Simulation summary

ZnMoN₂ in P6₃mc by r2SCANh -> net magnetic moment μ 0.00 μB/atom
Tm₂TeO₆ in P321 by r2SCAN -> ΔEf -2.84 eV per atom
Rb₂ZrTe₃O₁₂ in R3̄m by HSE06 -> calculated band gap Eg 3.55 eV
YInSe₂ in R3̄m by r2SCAN -> shear modulus μ 24 GPa, Young modulus 60 GPa
ZnAl2GeAs4 in P2221 by HSE06 -> net magnetic moment μ 0.00 μB/atom
Ba₁₅PbCu₈W₈O₄₈ in Pm by r2SCAN+U -> ρ 7.73 g/cm³, decomposition energy ΔEd (compound minus competing phases) 14 meV per atom
W₂Ru₄PdBeB₂ in P4/mbm, no spin by r2SCAN -> ρ 12.67 g/cm³, cohesive energy 6.36 eV per atom, D(EF) 0.636 per eV per atom
HfTi₃C₃N (011̄8) in R3m by r2SCAN (remark: on the second side of (01−18), with the saddle 0.23 eV below the gas) -> dissociative adsorption barrier of gas-phase NH₃ (r2SCAN) 0.00 eV
hexagonal Laves phase Mg₂Ir₃Si by r2SCAN -> shear modulus μ 69 GPa, Young modulus 186 GPa
Ta₈N₁₃ in C2/m by r2SCAN -> bulk modulus B0 263 GPa
SrPd₅Sn₃ in Cmcm by r2SCAN+rVV10 -> shear modulus μ 15 GPa, Young modulus 42 GPa
hexagonal GeSe by HSE06 -> calculated min. direct gap 0.35 eV; vs experiment: GeSe (Pnma): smallest direct gap 1.15 eV (single crystal, room-temperature absorption)